Computed values

## Heusler GaVMn2
rev-vdW-DF2 results
ΔH_f: -0.24 eV/atom

## SnPtHf [F-43m]
hybrid DFT (HSE06) results
calculated E_g (direct): 2.46 eV

## rock-salt TiN
DFT (r2SCAN) results
remark: the same as its TO mode, since it is a metal in this method
LO(Γ) frequency: 523 cm⁻¹

## B1 BaSe
DFT (PBE) results
ε_s: 14.3
expt.: static permittivity = 10.7

## Co3Lu [R-3m]
BLYP results
mean atomic volume: 14.6 Å3/atom

## GaLiS2 [Pna21]
optB88-vdW results
ΔH_f: -1.12 eV/atom

## Re2O7 [P212121]
BEEF-vdW, with its ensemble's spread results
ΔH_f: -1.57 eV/atom
expt.: formation enthalpy = -1240 kJ/mol

## Na2Te [Fm-3m]
vdW-DF3-opt2 results
mean atomic volume: 31.8 Å3/atom
expt.: volume = 32.42 Å³/atom (diffraction)

## rhombohedral Bi2Se3
rVV10 results
a-axis length: 4.238 Å
lattice constant c: 29.048 Å
expt.: a = 4.143, c = 28.676 Å (tetradymite, 298 K)

## full-Heusler SnTiNi2
vdW-DF2 results
magnetization M: 0.00 μB per atom

## orpiment (As2S3)
DFT (r2SCAN) results
a-axis length: 4.472 Å
unit cell dimension b: 10.093 Å
lattice constant c: 12.203 Å
∠(a, c): 111.02 °
expt.: a = 4.263, b = 9.606, c = 12.184 Å (monoclinic alpha (orpiment), 300 K, P21/c setting, synchrotron powder XRD, on the paper's own axes)

## perovskite SrGeO3
PBE0 results
calculated energy band gap: 2.80 eV
expt.: band gap = 2.8 eV (cubic perovskite)